{"compound": "FeRh2In", "space_group": "Pm-3m", "method": "PET-OMat-S (machine-learned potential)", "compression modulus [GPa]": 168}
{"compound": "CrB-type niobium monoboride", "space_group": "Cmcm", "method": "PBEsol", "calculated bandgap energy [eV]": 0.0, "expt.": "band gap 0 eV (a metal, no gap)"}
{"compound": "Cr2LaSi2", "space_group": "I4/mmm", "system": "-1.6% uniaxial strain along [110]", "method": "PBEsol", "mean transverse normal strain [%]": 0.362}
{"compound": "C2H4N2Se2", "space_group": "P2_1/c", "method": "HSE06+D3", "calculated lowest direct bandgap [eV]": 2.749, "hole eff. mass (directional harmonic avg.) [m0]": 1.272}
{"compound": "calcium manganese oxide", "space_group": "Cmcm", "method": "PBEsol", "remark": "without LO-TO splitting", "top zone-centre optical mode [cm-1]": 859}
{"compound": "Cl4O2PuRb2", "space_group": "C2/m", "method": "PBEsol", "remark": "doubtful: the gap is so narrow that the bands may be crossed or inverted", "calculated bandgap energy [eV]": 0.1}
{"compound": "AlO3Sn", "space_group": "P-31m", "method": "r2SCAN", "conduction-band effective mass [m0]": 0.35}
{"compound": "NiOsZr6", "space_group": "I4/mmm", "method": "PBEsol+DMFT", "highest long-lived on-site d-electron moment in the paramagnetic (PM) phase [Bohr magnetons]": 0.158, "largest instantaneous d-electron local moment [Bohr magnetons]": 1.028, "mass enhancement m*/m": 1.065}
{"compound": "B3Cr2", "space_group": "Cmcm", "system": "-1% uniaxial strain along [010]", "method": "r2SCAN", "calculated bandgap energy [eV]": 0.0}
{"compound": "LaNbO6Ti", "space_group": "P-31c", "method": "r2SCAN", "volume [Å³ per atom]": 14}
{"compound": "MgSe4TeZn4", "space_group": "Imm2", "system": "-2.4% biaxial strain in the (001) plane", "method": "PBEsol", "conduction-band effective mass [m0]": 0.11}
{"compound": "CuGaPt2", "space_group": "P4/mmm", "method": "WC", "volume [Å³ per atom]": 14}
{"compound": "GeSe2SnY4", "space_group": "P2/m", "system": "on the lattice of Sc4SnGeSe2", "method": "r2SCAN", "mean nearest-neighbour (NN) spacing [Å]": 2.783, "mean distance between the yttrium site and the 6 closest atoms [Å]": 2.805}
{"compound": "Na2Te5", "space_group": "C2/m", "method": "HSE06", "volume [Å³ per atom]": 34}
{"compound": "I2Sr2Te", "space_group": "R-3m", "method": "r²SCAN+D3(BJ)", "compression modulus [GPa]": 16}
{"compound": "MgTa2O6", "space_group": "P42/mnm", "method": "TPSS", "volume [Å³ per atom]": 12, "expt.": "volume 11.38 Å³/atom (diffraction)"}
{"compound": "SrGeSb2O8", "space_group": "C2/m", "method": "HSE06", "calculated lowest direct bandgap [eV]": 3.585}
{"compound": "W3Se3S2Te", "space_group": "Cm", "method": "rev-vdW-DF2", "hole eff. mass (directional harmonic avg.) [m0]": 0.877, "optical transition energy (median) [eV]": 3.850}
{"compound": "TaCo3", "space_group": "Pmmn", "method": "PBEsol+DMFT", "highest long-lived on-site d-electron moment in the paramagnetic (PM) phase [Bohr magnetons]": 0.434, "largest instantaneous d-electron local moment [Bohr magnetons]": 1.502, "mass enhancement m*/m": 1.663}
{"compound": "ordered Cd0.25Hg0.75S", "space_group": "R3m", "system": "-1.2% uniaxial strain along [11-20]", "method": "GAM", "remark": "doubtful: the gap is so narrow that the bands may be crossed or inverted", "calculated bandgap energy [eV]": 0.1}
{"compound": "HfFe2Al", "space_group": "Fm-3m", "method": "HSE06", "DOS within ~0.2 eV of E_F [states/eV per atom]": 0.925, "DOS spin polarization near E_F [%]": -88.75, "highest spin magnetic moment among all atomic sites [Bohr magnetons]": 0.565}
{"compound": "Hg2BeTe3", "space_group": "P-3m1", "method": "r2SCAN", "density ρ [g cm⁻³]": 8.684, "mean nearest-neighbour (NN) spacing [Å]": 2.872, "length of lattice vector a [Å]": 4.098, "unit cell dimension c [Å]": 10.43, "mean distance between the beryllium site and the 6 closest atoms [Å]": 2.747}
{"compound": "AlGdH6", "space_group": "R-3m", "method": "sX-LDA", "net spin moment [Bohr magnetons per atom]": 0.9}
{"compound": "NbSe2Te2Zr", "space_group": "P-3m1", "method": "rev-vdW-DF2", "calculated bandgap energy [eV]": 0.0}